Calculated properties

MnTe (P63/mmc), +1.5% biaxial strain in the (11-20) plane by WC+SOC -> calculated bandgap 0.0 eV; vs experiment: unstrained MnTe (NiAs type, P63/mmc): band gap 1.3 eV (bulk crystal)
MnNi2Cu (Cmmm), +0.5% uniaxial strain along [100] by DFT-LDA -> net spin moment 0.0 μ_B/atom
ordered In$_{0.5}$Ga$_{0.5}$P (#156) by r²SCAN -> m$_e$* 0.11 m_0; vs experiment: In0.5Ga0.5P (alloy, F-43m): electron mass 0.092 m_e (film, optically detected cyclotron resonance)
Sb$_2$S$_3$, nanosheet by HSE06@PBE -> calculated smallest direct gap 1.458 eV